Calculated properties

Formula & Space group & Theory & Average volume per atom [Å^3/atom] & measured \\
\hline
LN (LiNbO3) & C2/m & GGA-PBEsol & 11.9 & LiNbO3 (R3c): volume = 10.62 Å³/atom (293 K, diffraction) \\